DFT results

M06-SX gives orthorhombic iridium palladium oxide (IrPdO<sub>4</sub>) (Cmmm) a calculated band gap of 0.00 eV.

PBEsol predicts that YB2C2 (P4/mbm) has a calculated band gap of 0.00 eV. In experiments on it, the band gap is 0 eV (a metal, no gap).